Benchmark for C6H16I2N2Pd (C2/c)

Volume
- calculated, r²SCAN+rVV10: 10.64 Å³/atom
- calculated, rVV10: 10.75 Å³/atom
- measured: 10.84 Å³/atom (100 K, diffraction)